Relaxed structures from a DFT study of Nb on Cu's site in Cu2O (Pn-3m)

They can include metastable forms and reference structures, such as a clean host or a free molecule. Learned potentials proposed many of the starting structures, and made any amorphous part.

A periodic cell (Cu79NbO40, charge +2, atomic moments summing to 1.6 μB), relaxed in r2SCAN with forces of up to 0.16 eV/Å left:
120
Lattice="4.2466 8.4931 8.4931 8.4931 -4.2466 8.4931 4.2466 8.4931 -8.4931" pbc="T T T"
Cu 6.377 6.366 -4.237
Cu 6.384 10.618 -4.246
O 5.28 5.32 -3.208
O 5.322 9.575 -3.176
Cu 2.14 4.276 -2.154
Cu 6.346 4.25 -2.157
Cu 4.237 6.385 -2.134
Cu 8.463 6.381 -2.144
Cu 6.378 8.504 -2.117
Cu 8.502 10.601 -2.125
Cu 6.366 12.721 -2.135
O 3.21 3.209 -1.111
O 7.43 7.432 -1.056
O 7.424 11.662 -1.078
Cu 2.186 2.169 -0.001
Cu 8.466 4.223 -0.031
Nb 12.718 4.241 0.022
Cu 4.266 4.255 -0.025
Cu 10.663 6.301 -0.003
Cu 6.368 6.369 -0.001
Cu 8.485 8.495 -0.001
Cu 6.367 10.606 -0.004
Cu 10.614 10.611 0.001
Cu 8.476 12.717 -0.013
O 9.541 5.275 1.033
O 9.518 13.814 1.035
O 1.157 1.135 1.129
O 5.339 1.066 1.088
O 5.32 5.297 1.06
O 5.307 9.547 1.06
O 9.544 9.557 1.054
Cu 4.267 2.128 2.13
Cu 8.483 2.121 2.144
Cu 6.382 4.244 2.123
Cu 10.664 4.241 2.058
Cu 2.13 4.26 2.121
Cu 4.247 6.357 2.11
Cu 8.5 6.354 2.108
Cu 6.371 8.492 2.119
Cu 10.594 8.506 2.129
Cu 8.478 10.608 2.122
Cu 10.596 12.769 2.103
Cu 8.486 14.922 2.075
Cu 2.185 0.005 2.166
Cu 12.751 6.409 2.155
O 3.222 -1.081 3.216
O 3.181 3.182 3.17
O 7.438 3.194 3.197
O 11.696 3.219 3.185
O 7.441 7.427 3.167
O 11.645 7.438 3.194
O 7.42 11.656 3.199
O 11.643 11.683 3.156
Cu 10.62 2.148 4.232
Cu 4.264 4.227 4.23
Cu 6.393 6.353 4.219
Cu 4.234 8.467 4.218
Cu 8.483 8.49 4.234
Cu 12.724 8.499 4.248
Cu 10.597 10.611 4.22
Cu 8.477 12.737 4.237
Cu 12.703 12.743 4.216
Cu 4.282 -0.006 4.271
Cu 8.502 -0.001 4.253
Cu 6.393 2.119 4.265
Cu 8.501 4.248 4.255
Cu 12.75 4.271 4.269
Cu 10.592 6.382 4.267
Cu 6.357 10.589 4.26
O 5.344 1.05 5.332
O 9.556 1.081 5.291
O 5.349 5.281 5.285
O 9.536 5.319 5.323
O 5.281 9.518 5.309
O 9.553 9.538 5.291
O 13.805 9.549 5.308
O 13.758 13.819 5.274
Cu 4.252 6.318 6.325
Cu 8.507 10.617 6.338
Cu 14.802 12.73 6.314
Cu 8.494 -2.189 6.424
Cu 6.388 -0.034 6.389
Cu 8.503 2.13 6.372
Cu 6.393 4.221 6.361
Cu 10.61 4.254 6.368
Cu 8.474 6.386 6.385
Cu 12.741 6.381 6.376
Cu 6.309 8.493 6.435
Cu 10.607 8.488 6.367
Cu 12.724 10.606 6.35
O 15.847 11.602 7.336
O 7.438 3.176 7.446
O 11.676 3.196 7.423
O 11.673 7.441 7.432
O 11.653 11.67 7.391
O 7.462 -1.079 7.462
O 7.433 7.463 7.462
Cu 8.511 0.019 8.502
Cu 10.62 2.135 8.488
Cu 8.498 4.244 8.493
Cu 12.738 4.248 8.488
Cu 6.312 6.438 8.5
Cu 10.618 6.373 8.489
Cu 8.519 8.515 8.517
Cu 12.731 8.488 8.509
Cu 10.62 10.614 8.486
Cu 14.812 10.581 8.477
O 9.554 5.311 9.543
O 9.565 1.077 9.562
O 13.789 9.541 9.588
Cu 8.485 2.135 10.611
Cu 10.607 4.236 10.602
Cu 8.52 6.359 10.633
Cu 12.748 6.355 10.622
Cu 10.641 8.487 10.641
Cu 14.846 8.466 10.638
O 11.663 3.163 11.659
O 11.702 7.415 11.696
Cu 10.601 2.116 12.726
Cu 10.605 6.371 12.726

A periodic cell (Cu79NbO40, atomic moments summing to 1.6 μB), relaxed in r2SCAN:
120
Lattice="4.2466 8.4931 8.4931 8.4931 -4.2466 8.4931 4.2466 8.4931 -8.4931" pbc="T T T"
Cu 6.453 10.714 -4.257
Cu 6.339 6.397 -4.198
Cu 4.317 8.57 -4.01
O 5.317 5.309 -3.097
O 5.431 9.71 -3.106
Cu 6.423 4.256 -2.081
Cu 8.523 6.347 -2.075
Cu 6.46 8.582 -2.073
Cu 8.496 10.711 -2.123
Cu 4.275 6.397 -2.029
O 3.281 3.276 -1.113
O 7.464 11.833 -1.088
O 7.47 7.446 -1.035
Cu 2.243 2.178 -0.069
Cu 8.572 4.2 0.047
Cu 4.337 4.296 0.002
Cu 10.668 6.184 0.026
Cu 6.428 6.374 0.045
Cu 8.508 8.518 0.043
Cu 4.291 8.576 0.035
Cu 10.593 10.629 0.042
Cu 6.427 10.741 -0.016
Cu 8.532 12.797 0.068
O 1.14 1.063 0.903
O 5.344 1.078 1
O 5.397 5.294 1.13
O 5.391 9.645 1.052
O 9.55 9.571 1.137
O 9.572 5.238 1.2
O 9.555 13.807 1.231
Cu 8.57 2.106 1.994
Cu 12.753 6.324 1.987
Cu 2.166 0.017 2.053
Cu 4.311 2.153 2.082
Cu 2.163 4.25 2.055
Cu 4.316 6.385 2.144
Cu 6.388 8.522 2.118
Cu 10.607 8.455 2.15
Cu 8.459 10.698 2.117
Cu 6.446 4.18 2.163
Cu 8.472 6.332 2.18
Cu 10.682 12.736 2.202
Cu 10.575 4.27 2.47
Cu 8.553 14.812 2.482
O 3.266 3.243 3.136
O 11.664 7.295 3.12
O 7.395 11.827 3.122
O 3.149 -1.018 3.222
O 7.524 3.079 3.174
O 7.375 7.405 3.204
O 11.779 11.658 3.212
O 11.722 3.216 3.544
Cu 12.724 8.408 4.13
Cu 8.409 -0.053 4.22
Cu 6.402 2.086 4.242
Cu 8.466 8.481 4.219
Cu 10.672 10.59 4.221
Cu 6.371 10.735 4.19
Cu 4.234 0.036 4.274
Cu 8.518 4.195 4.267
Cu 4.271 4.323 4.262
Cu 10.586 6.301 4.253
Cu 6.308 6.378 4.306
Cu 12.817 12.715 4.311
Cu 8.473 12.821 4.258
Cu 10.576 2.114 4.433
O 13.771 9.522 5.137
O 9.549 9.554 5.247
O 9.429 0.994 5.333
O 5.295 1.103 5.337
O 5.362 9.637 5.272
O 9.494 5.314 5.381
O 5.214 5.403 5.419
O 13.856 13.739 5.427
Cu 8.439 -2.128 6.317
Cu 10.609 0.01 6.343
Cu 4.029 6.65 6.299
Cu 6.356 8.496 6.324
Cu 10.57 8.483 6.341
Cu 14.896 8.616 6.297
Cu 12.819 10.608 6.295
Cu 8.543 10.673 6.302
Cu 6.319 -0.005 6.397
Cu 8.402 2.111 6.38
Cu 6.3 4.31 6.422
Cu 8.419 6.382 6.419
Cu 12.752 6.444 6.411
Cu 15.111 12.598 6.35
Cu 10.595 4.29 6.451
O 7.368 -1.116 7.43
O 7.375 3.208 7.443
O 11.606 7.44 7.444
O 11.787 11.672 7.399
O 11.708 3.252 7.498
O 7.35 7.451 7.472
Cu 14.831 10.665 7.895
Nb 16.862 12.592 8.338
Cu 8.455 -0.023 8.443
Cu 12.726 8.529 8.421
Cu 10.632 2.155 8.507
Cu 8.453 4.25 8.515
Cu 10.561 6.373 8.521
Cu 8.487 8.507 8.471
Cu 10.705 10.613 8.454
Cu 6.272 6.406 8.576
O 13.868 9.645 9.31
O 15.882 11.552 9.396
O 9.553 1.027 9.483
O 9.501 5.316 9.593
Cu 14.85 8.595 10.463
Cu 8.543 2.105 10.587
Cu 10.616 4.257 10.608
Cu 12.748 6.393 10.6
Cu 10.591 8.478 10.587
Cu 8.464 6.388 10.677
O 11.728 3.226 11.65
O 11.597 7.368 11.658
Cu 10.632 2.136 12.654
Cu 12.754 4.284 12.762
Cu 10.577 6.316 12.78

A periodic cell (Cu79NbO40, charge -1, atomic moments summing to 0.8 μB), relaxed in r2SCAN:
120
Lattice="4.2466 8.4931 8.4931 8.4931 -4.2466 8.4931 4.2466 8.4931 -8.4931" pbc="T T T"
Cu 4.485 8.925 -5.435
Cu 6.253 10.504 -4.436
Cu 6.436 6.305 -4.269
O 5.09 9.363 -3.529
O 5.311 5.296 -3.213
Cu 6.199 8.441 -2.392
Cu 8.361 10.756 -2.161
Cu 6.374 4.269 -2.107
Cu 4.235 6.261 -2.071
Cu 8.473 6.425 -2.148
Cu 2.164 4.145 -2.025
O 7.302 7.513 -1.216
O 7.398 11.785 -0.983
O 3.215 3.089 -0.942
Cu 6.301 6.441 -0.088
Cu 8.357 8.583 -0.145
Cu 6.322 2.118 0.003
Cu 4.259 4.238 0.031
Cu 8.527 4.261 0.035
Cu 10.632 6.491 -0.005
Cu 4.252 8.471 0.023
Cu 6.343 10.675 0.041
Cu 8.513 12.85 0.027
Cu 1.643 2.61 0.122
Nb 0.226 0.372 0.399
O 9.411 9.661 0.922
O 5.22 1.039 1.012
O 9.679 5.282 1.05
O 5.291 5.387 1.048
O 9.599 13.935 1.038
O 5.299 9.566 1.076
Cu 12.666 6.762 1.792
Cu 2.348 -0.096 1.95
Cu 10.495 8.686 2.046
Cu 4.187 2.128 2.104
Cu 8.486 2.118 2.081
Cu 6.352 4.297 2.084
Cu 8.56 6.34 2.068
Cu 6.387 8.489 2.102
Cu 8.389 10.649 2.098
Cu 10.598 4.158 2.232
Cu 4.259 6.431 2.172
Cu 10.59 12.857 2.155
Cu 8.521 14.952 2.19
O 3.318 -1.219 3.141
O 7.41 3.2 3.119
O 7.461 7.385 3.115
O 11.606 7.715 3.126
O 3.132 3.214 3.173
O 7.348 11.635 3.257
O 11.607 11.836 3.305
O 11.61 3.086 3.362
Cu 8.603 4.172 4.131
Cu 10.723 6.443 4.105
Cu 4.187 0.019 4.173
Cu 6.254 2.228 4.16
Cu 4.147 4.327 4.239
Cu 6.344 6.402 4.219
Cu 8.488 8.47 4.215
Cu 12.699 8.659 4.247
Cu 8.451 -0.046 4.292
Cu 10.565 10.683 4.303
Cu 8.45 12.715 4.27
Cu 10.578 2.01 4.388
Cu 4.279 8.559 4.393
Cu 6.341 10.573 4.388
Cu 12.775 12.794 4.371
O 9.829 5.159 5.081
O 5.115 1.231 5.192
O 5.189 5.432 5.299
O 9.547 9.522 5.312
O 13.814 9.646 5.339
O 9.517 0.921 5.435
O 13.895 13.816 5.428
O 5.321 9.554 5.542
Cu 8.753 6.186 6.146
Cu 12.76 6.268 6.136
Cu 6.191 0.154 6.223
Cu 10.699 4.129 6.337
Cu 6.281 4.328 6.299
Cu 6.551 8.339 6.26
Cu 10.688 8.461 6.318
Cu 8.447 2.081 6.385
Cu 14.86 8.591 6.416
Cu 8.482 10.543 6.428
Cu 12.742 10.674 6.426
Cu 8.455 -2.038 6.526
Cu 4.27 6.522 6.493
Cu 15.003 12.876 6.577
O 7.681 7.189 7.218
O 7.261 -0.829 7.322
O 7.378 3.253 7.323
O 11.844 7.392 7.3
O 11.696 3.104 7.495
O 11.662 11.713 7.496
O 16.095 11.871 7.704
Cu 8.664 8.311 8.349
Cu 6.276 2.221 8.386
Cu 8.532 4.246 8.376
Cu 6.57 6.24 8.374
Cu 10.747 6.342 8.36
Cu 12.831 8.471 8.422
Cu 8.368 0.173 8.488
Cu 10.556 2.176 8.593
O 6.261 9.02 8.607
Cu 14.968 10.715 8.634
O 9.685 5.255 9.415
O 13.832 9.556 9.532
O 9.428 1.208 9.659
Cu 8.644 6.293 10.524
Cu 10.508 0.027 10.62
Cu 10.699 4.276 10.606
Cu 12.725 6.395 10.619
Cu 10.571 8.502 10.561
Cu 8.404 2.289 10.715
Cu 14.833 8.485 10.656
O 11.634 7.462 11.65
O 11.738 3.28 11.762
Cu 10.648 2.222 12.798
Cu 10.62 6.399 12.774

A periodic cell (Cu79NbO40, charge +1, atomic moments summing to 2.4 μB), relaxed in r2SCAN with forces of up to 0.14 eV/Å left:
120
Lattice="4.2466 8.4931 8.4931 8.4931 -4.2466 8.4931 4.2466 8.4931 -8.4931" pbc="T T T"
Nb 4.241 8.473 -8.466
Cu 6.381 6.36 -4.237
Cu 6.388 10.62 -4.249
O 5.294 5.318 -3.194
O 5.324 9.575 -3.185
Cu 2.138 4.264 -2.158
Cu 6.36 4.244 -2.148
Cu 4.243 6.377 -2.123
Cu 8.463 6.386 -2.142
Cu 6.376 8.506 -2.122
Cu 8.501 10.612 -2.124
Cu 6.383 12.725 -2.134
O 3.225 3.209 -1.123
O 7.422 7.433 -1.058
O 7.443 11.681 -1.067
Cu 2.161 2.147 -0.068
Cu 4.268 4.25 -0.025
Cu 8.467 4.228 -0.018
Cu 10.646 6.316 0
Cu 6.364 6.369 -0.001
Cu 4.254 8.496 -0.005
Cu 8.484 8.493 -0.005
Cu 6.38 10.618 -0.008
Cu 8.507 12.721 0.002
O 9.551 9.547 1.048
O 5.316 9.558 1.047
O 5.334 1.071 1.079
O 1.163 1.153 1.124
O 5.316 5.296 1.059
O 9.527 5.283 1.053
O 9.555 13.791 1.063
Cu 2.161 -0.031 2.133
Cu 4.267 2.131 2.127
Cu 6.379 4.245 2.125
Cu 10.659 4.233 2.081
Cu 2.135 4.254 2.111
Cu 4.247 6.356 2.113
Cu 8.484 6.357 2.114
Cu 12.691 6.376 2.127
Cu 6.376 8.5 2.108
Cu 10.597 8.499 2.128
Cu 8.493 10.603 2.115
Cu 6.365 12.722 2.148
Cu 10.619 12.731 2.119
Cu 8.494 14.906 2.097
Cu 8.487 2.123 2.152
O 3.215 -1.087 3.204
O 3.184 3.185 3.169
O 7.435 3.195 3.2
O 11.683 3.191 3.224
O 7.435 7.437 3.168
O 11.649 7.442 3.2
O 7.447 11.667 3.187
O 11.678 11.664 3.174
Cu 4.264 4.233 4.23
Cu 6.398 6.357 4.223
Cu 4.247 8.48 4.213
Cu 8.488 8.489 4.235
Cu 12.74 8.491 4.248
Cu 6.375 10.6 4.231
Cu 10.614 10.598 4.224
Cu 8.498 12.741 4.237
Cu 12.73 12.734 4.229
Cu 4.264 -0.002 4.254
Cu 8.491 -0.008 4.25
Cu 6.384 2.125 4.262
Cu 10.607 2.133 4.268
Cu 8.504 4.245 4.257
Cu 12.743 4.257 4.28
Cu 10.602 6.376 4.265
O 5.321 1.059 5.315
O 9.532 1.065 5.309
O 5.353 5.281 5.281
O 9.555 5.304 5.321
O 5.304 9.538 5.279
O 9.566 9.529 5.29
O 13.816 9.544 5.309
O 13.767 13.829 5.28
Cu 4.31 6.359 6.344
Cu 8.52 10.616 6.329
Cu 14.823 12.77 6.345
Cu 8.496 -2.172 6.399
Cu 6.374 -0.007 6.378
Cu 8.494 2.133 6.383
Cu 6.398 4.23 6.363
Cu 10.616 4.243 6.381
Cu 8.509 6.38 6.381
Cu 12.753 6.384 6.374
Cu 6.332 8.493 6.413
Cu 10.625 8.486 6.368
Cu 12.737 10.602 6.35
O 15.846 11.597 7.335
O 7.437 -1.065 7.437
O 11.682 3.187 7.438
O 7.461 7.447 7.445
O 11.691 7.441 7.437
O 11.671 11.665 7.396
O 7.44 3.188 7.455
Cu 8.493 0.008 8.486
Cu 6.374 2.117 8.495
Cu 10.619 2.123 8.491
Cu 8.511 4.245 8.502
Cu 6.348 6.41 8.5
Cu 10.635 6.371 8.493
Cu 8.531 8.506 8.502
Cu 12.746 8.495 8.508
Cu 10.628 10.614 8.487
Cu 14.851 10.608 8.541
O 9.56 1.054 9.547
O 9.571 5.311 9.549
O 13.792 9.543 9.597
Cu 8.499 2.117 10.608
Cu 10.617 4.233 10.609
Cu 8.524 6.356 10.632
Cu 12.753 6.363 10.611
Cu 10.636 8.494 10.631
O 11.672 3.164 11.667
O 11.696 7.417 11.679
Cu 10.608 2.113 12.726
Cu 10.608 6.378 12.725

A periodic cell (Cu79NbO40, charge +3, atomic moments summing to 0.5 μB), relaxed in r2SCAN:
120
Lattice="4.2466 8.4931 8.4931 8.4931 -4.2466 8.4931 4.2466 8.4931 -8.4931" pbc="T T T"
Cu 6.401 6.391 -4.228
Cu 6.39 10.644 -4.22
O 5.276 5.363 -3.213
O 5.33 9.592 -3.153
Cu 6.33 4.274 -2.17
Cu 4.225 6.421 -2.144
Cu 8.482 6.371 -2.143
Cu 6.383 8.511 -2.106
Cu 8.528 10.633 -2.097
Cu 6.372 12.733 -2.127
O 3.151 3.196 -1.068
O 7.44 7.426 -1.062
O 7.43 11.68 -1.061
Cu 6.365 2.146 0.006
Cu 8.435 4.248 -0.049
Cu 4.232 4.258 -0.023
Cu 10.634 6.343 -0.009
Cu 6.356 6.377 -0.014
Cu 8.487 8.506 -0.013
Cu 6.37 10.619 0.004
Cu 8.473 12.778 -0.029
Cu 2.159 2.152 0.073
O 5.296 5.312 1.041
O 9.509 5.307 1.009
O 9.537 9.588 1.032
O 9.507 13.898 1.002
O 5.354 1.089 1.125
O 5.296 9.56 1.052
O 1.141 1.064 1.182
Cu 10.648 4.3 2.044
Cu 8.476 14.997 2.049
Cu 4.265 2.154 2.15
Cu 6.371 4.278 2.112
Cu 4.222 6.365 2.099
Cu 8.476 6.383 2.094
Cu 6.362 8.512 2.118
Cu 10.597 8.552 2.114
Cu 8.479 10.639 2.103
Cu 10.571 12.829 2.066
Cu 8.468 2.145 2.158
Cu 12.761 6.405 2.176
Cu 2.241 0.049 2.257
O 11.616 11.743 3.125
O 3.178 3.211 3.187
O 7.441 3.251 3.196
O 11.694 3.288 3.164
O 7.445 7.464 3.171
O 11.653 7.483 3.169
O 7.434 11.686 3.191
O 3.286 -1.063 3.265
Cu 10.636 2.193 4.207
Cu 4.265 4.263 4.237
Cu 8.497 4.319 4.249
Cu 6.389 6.391 4.22
Cu 8.492 8.533 4.236
Cu 12.727 8.523 4.249
Cu 6.371 10.611 4.243
Cu 10.571 10.68 4.203
Cu 8.476 12.784 4.225
Cu 12.698 12.767 4.207
Cu 4.337 0.013 4.318
Cu 8.538 0.001 4.272
Cu 6.409 2.175 4.273
Cu 12.759 4.304 4.269
Cu 10.597 6.447 4.259
O 9.596 1.114 5.278
O 5.35 5.319 5.287
O 9.541 5.384 5.317
O 5.273 9.538 5.265
O 9.543 9.609 5.291
O 13.806 9.561 5.321
O 13.783 13.788 5.293
O 5.386 1.101 5.357
Cu 6.403 4.251 6.35
Cu 4.251 6.333 6.348
Cu 12.729 10.638 6.345
Cu 14.794 12.658 6.331
Cu 8.497 -2.146 6.373
Cu 6.416 -0.001 6.404
Cu 10.624 0.042 6.358
Cu 8.53 2.156 6.355
Cu 10.608 4.299 6.351
Cu 12.732 6.404 6.377
Cu 8.491 6.454 6.389
Cu 6.306 8.54 6.414
Cu 10.6 8.547 6.355
Cu 8.48 10.659 6.357
O 7.45 3.193 7.422
O 11.651 3.221 7.413
O 11.658 7.479 7.41
O 15.859 11.588 7.409
O 11.629 11.685 7.377
O 7.474 -1.071 7.465
O 7.44 7.534 7.456
Nb 8.448 -4.097 8.403
Cu 8.513 0.028 8.514
Cu 6.372 2.155 8.487
Cu 10.607 2.151 8.485
Cu 8.499 4.273 8.469
Cu 12.726 4.262 8.48
Cu 10.603 6.418 8.475
Cu 6.307 6.5 8.461
Cu 12.705 8.494 8.522
Cu 8.52 8.555 8.546
Cu 14.798 10.542 8.497
O 9.551 5.341 9.524
O 9.553 1.102 9.574
O 13.75 9.539 9.612
Cu 10.599 0.018 10.623
Cu 8.446 2.172 10.585
Cu 10.59 4.255 10.585
Cu 8.532 6.376 10.637
Cu 12.741 6.366 10.627
Cu 10.66 8.511 10.681
Cu 14.836 8.489 10.651
O 11.635 3.172 11.646
O 11.713 7.421 11.728
Cu 10.594 2.132 12.738
Cu 12.717 4.236 12.675
Cu 10.628 6.355 12.754

A periodic cell (Cu79NbO40, charge +2, atomic moments summing to 1.7 μB), relaxed in r2SCAN:
120
Lattice="4.2466 8.4931 8.4931 8.4931 -4.2466 8.4931 4.2466 8.4931 -8.4931" pbc="T T T"
Cu 6.327 10.656 -4.264
Cu 6.4 6.414 -4.207
O 5.262 5.375 -3.208
O 5.304 9.607 -3.158
Cu 6.284 4.25 -2.175
Cu 6.408 12.741 -2.172
Cu 4.202 6.42 -2.13
Cu 8.478 6.364 -2.081
Cu 6.374 8.53 -2.114
Cu 8.631 10.555 -2.063
O 3.116 3.185 -1.14
O 7.522 11.709 -1.142
O 7.381 7.422 -1.042
Cu 4.184 4.242 -0.071
Cu 6.417 10.668 -0.097
Cu 8.307 4.203 0.006
Cu 6.29 6.357 -0.003
Cu 8.474 8.478 -0.004
Cu 10.627 10.614 0.017
Cu 8.512 12.807 -0.045
Cu 2.266 2.064 0.059
Cu 10.173 6.511 0.109
O 5.332 9.604 0.939
O 5.249 5.251 1.038
O 9.534 9.555 1.047
O 5.323 1.062 1.123
O 9.545 13.852 1.064
O 1.123 1.027 1.161
O 9.276 5.248 1.159
Cu 4.199 2.138 2.099
Cu 8.444 2.161 2.094
Cu 6.284 4.193 2.139
Cu 10.593 4.326 2.07
Cu 4.168 6.311 2.078
Cu 6.316 8.543 2.079
Cu 10.558 8.464 2.111
Cu 8.487 10.672 2.07
Cu 10.606 12.749 2.095
Cu 8.495 14.899 2.145
Cu 2.228 0 2.232
Cu 8.279 6.348 2.228
Cu 12.752 6.296 2.303
O 3.129 3.208 3.143
O 11.695 3.295 3.14
O 11.672 11.66 3.13
O 7.432 11.797 3.071
O 7.343 3.13 3.214
O 11.59 7.411 3.21
O 3.301 -1.014 3.315
O 7.28 7.497 3.251
Cu 4.232 8.446 4.091
Cu 6.407 10.638 4.063
Cu 8.504 -0.01 4.233
Cu 10.621 2.213 4.185
Cu 4.186 4.247 4.247
Cu 12.674 8.489 4.245
Cu 10.607 10.612 4.204
Cu 8.481 12.822 4.178
Cu 12.695 12.751 4.202
Cu 8.379 4.233 4.272
Cu 12.748 4.31 4.253
Cu 6.245 6.373 4.283
Cu 10.501 6.391 4.292
Cu 8.419 8.523 4.269
Cu 4.397 -0.029 4.419
Cu 6.443 2.016 4.372
O 5.37 9.504 5.071
O 9.554 1.129 5.228
O 9.432 5.317 5.333
O 13.78 9.526 5.296
O 9.549 9.564 5.283
O 13.748 13.804 5.291
O 5.212 5.296 5.363
O 5.522 0.911 5.536
Cu 8.572 -1.967 5.964
Cu 10.546 -0.001 6.287
Cu 8.507 2.156 6.341
Cu 12.734 10.631 6.326
Cu 8.483 10.656 6.308
Cu 14.756 12.601 6.258
Cu 6.33 4.231 6.376
Cu 10.541 4.263 6.361
Cu 8.408 6.423 6.397
Cu 12.721 6.415 6.399
Cu 4.258 6.471 6.422
Cu 10.595 8.515 6.375
Cu 6.314 8.569 6.361
Cu 6.48 -0.347 6.522
O 11.591 11.645 7.345
O 7.423 3.17 7.425
O 11.611 3.208 7.428
O 7.379 7.53 7.463
O 11.669 7.486 7.46
O 16.024 11.927 7.463
O 7.525 -1.569 7.563
Nb 8.27 -3.422 8.288
Cu 10.544 2.091 8.434
Cu 12.718 4.279 8.436
Cu 8.474 -0.232 8.48
Cu 8.461 4.264 8.482
Cu 6.379 6.401 8.507
Cu 10.597 6.424 8.508
Cu 12.753 8.585 8.463
Cu 10.596 10.584 8.48
Cu 14.927 10.815 8.491
Cu 8.48 8.52 8.557
O 9.457 0.988 9.444
O 9.509 5.352 9.533
O 13.813 9.711 9.464
Cu 10.54 -0.023 10.543
Cu 8.443 2.076 10.541
Cu 12.769 6.381 10.538
Cu 14.872 8.627 10.507
Cu 10.55 4.238 10.556
Cu 8.528 6.406 10.675
Cu 10.637 8.484 10.667
O 11.586 3.143 11.606
O 11.716 7.381 11.675
Cu 10.561 2.127 12.736
Cu 10.636 6.349 12.757

A periodic cell (Cu35NbO18, charge -2), relaxed in r2SCAN with forces of up to 0.69 eV/Å left:
54
Lattice="0 -4.2466 -8.4931 -8.4931 0 4.2466 -4.2466 8.4931 0" pbc="T T T"
Cu -1.185 -2.196 -8.241
O -3.185 0.943 -7.381
Cu -4.196 -2.031 -6.354
Cu -6.441 4.404 -6.391
Cu -6.243 -0.122 -6.318
Cu -2.099 -0.043 -6.27
Cu -4.091 2.323 -6.333
O -9.489 2.852 -5.507
O -5.593 3.114 -5.338
O -1.013 -1.075 -5.195
O -5.305 -1.143 -5.128
O -6.406 -3.608 -4.467
Cu -8.572 4.079 -4.378
Cu -8.617 0.096 -4.321
Cu -10.598 1.887 -4.343
Cu -4.536 4.29 -4.301
Cu -2.191 -2.14 -4.249
Cu -4.218 -0.033 -4.15
Cu -6.598 2.127 -4.181
Cu -6.969 -1.723 -4.103
Nb -12.266 4.389 -3.894
O -7.614 5.285 -3.289
O -7.525 0.982 -3.066
O -3.156 1.076 -3.11
Cu -4.323 2.171 -2.179
Cu -6.519 4.236 -2.225
Cu -4.213 -2.076 -2.105
Cu -6.381 -0.109 -2.07
Cu -8.543 2.135 -2.052
Cu -8.288 -2.297 -1.989
Cu -4.252 6.511 -1.996
Cu -1.993 0.212 -1.945
Cu -11.067 4.283 -1.647
O -5.404 3.232 -1.129
O -5.158 -0.992 -0.957
O -9.557 3.259 -1.008
O -5.131 7.678 -0.848
Cu -10.706 6.434 -0.077
Cu -4.09 0.188 0.007
Cu -10.589 2.126 0.035
Cu -6.363 2.141 0.03
Cu -8.332 4.202 -0.037
Cu -4.295 4.211 0.002
Cu -8.482 0.042 0.09
Cu -6.111 6.442 0.105
O -3.029 1.376 0.952
O -7.141 5.193 0.964
O -11.957 5.457 0.973
O -7.388 1.09 1.151
Cu -6.269 -0.203 1.932
Cu -10.927 4.376 2.03
Cu -8.306 6.146 2.004
Cu -8.542 2.244 2.116
O -9.752 3.404 2.993

A periodic cell (Cu35NbO18, charge -1, atomic moments summing to 0.8 μB), relaxed in r2SCAN with forces of up to 0.64 eV/Å left:
54
Lattice="0 -4.2466 -8.4931 -8.4931 0 4.2466 -4.2466 8.4931 0" pbc="T T T"
O -5.455 3.026 -7.556
O -3.186 1.06 -7.351
Cu -4.303 -2.042 -6.434
Cu -2.085 -0.026 -6.367
Cu -4.148 2.078 -6.076
Cu -6.364 4.312 -6.07
O -5.406 -0.88 -5.509
O -0.958 -1.081 -5.356
O -9.543 3.12 -5.421
O -5.23 3.212 -4.989
Cu -6.357 -2.017 -4.427
Cu -8.487 4.191 -4.354
Cu -2.063 -2.165 -4.343
Cu -8.592 -0.016 -4.346
Cu -4.282 0.041 -4.342
Cu -2.169 1.996 -4.263
Cu -10.773 2.162 -4.341
Cu -6.381 2.117 -4.112
Cu -4.148 4.367 -4.113
O -7.325 -3.162 -3.363
O -7.409 5.255 -3.301
O -3.14 0.875 -3.152
O -7.515 0.973 -3.231
Cu -8.468 -2.133 -2.283
Cu -10.59 4.164 -2.294
Cu -4.142 -2.124 -2.219
Cu -6.333 -0.025 -2.229
Cu -6.281 4.301 -2.178
Cu -8.561 2.024 -2.147
Cu -4.156 2.028 -2.123
Cu -1.802 0.04 -1.989
Cu -4.232 6.675 -2.028
O -5.174 -1.002 -1.191
O -9.643 3.099 -1.113
O -5.201 3.201 -1.143
Cu -6.306 6.375 -0.653
Cu -8.56 4.247 -0.165
Cu -6.288 2.175 -0.061
Cu -10.521 6.503 -0.093
Cu -8.473 0.026 0.024
Cu -4.108 0.002 -0.042
Cu -2.058 1.911 -0.044
Cu -4.25 4.354 -0.043
Nb -4.412 8.308 -0.048
O -7.462 5.419 0.706
O -7.389 1.17 1.021
O -11.625 5.572 1.03
O -3.188 1.037 1.2
Cu -6.475 4.372 1.852
Cu -8.498 6.377 1.904
Cu -8.604 2.14 2.045
Cu -6.379 -0.003 2.05
Cu -10.66 4.398 2.073
O -9.697 3.216 3.097
